Simulation summary

| Compound | Symmetry | Case | Method | Remark | Volume [Å³/atom] | expt. |
|---|---|---|---|---|---|---|
| B1 TiC | - | at 7.5 GPa | MEAM (force field) | - | 10.5 | TiC (Fm-3m) at ambient pressure: volume 10.13 Å³/atom (diffraction) |
| KNa2Cl3 | Immm, #71 | uniaxially strained by +1% along [100] | PET-OMAD-S (machine-learned potential) | - | 25.1 | - |
| ErS | F-43m, #216 | - | PET-OMat-S (machine-learned potential) | - | 27.8 | ErS (Fm-3m): volume 20.15 Å³/atom (diffraction) |
| Ti4Cu5Ni | P4/mmm, #123 | - | MACE-MPA-0 (machine-learned potential) | - | 14.0 | - |
| Fe2CoNi5 | Pmmm, #47 | - | SevenNet-0 (machine-learned potential) | - | 11.1 | - |
| MnFeSi4 | I422, #97 | - | PBEsol | - | 12.2 | - |
| ZrTiGeSi3 | C2, #5 | -1% (001) biaxial strain | LDA | - | 14.9 | - |
| rocksalt HfN | - | - | r2SCAN | - | 11.6 | volume 11.53 Å³/atom (diffraction) |
| In7P5As2 | R3m | +1.2% uniaxial strain along [0001] | MACE-MPA-0 (machine-learned potential) | - | 27.7 | - |
| MnPd2 | Pnma | - | CHGNet 0.3.0 (machine-learned potential) | doubtful: it relaxed to a cell whose proportions differ from the given one's by over 8% | 15.1 | - |
| KScSn2O6 | P4/mmm, #123 | - | PBEsol | - | 12.8 | - |
| WC-type MoC | - | - | PBE | - | 10.4 | - |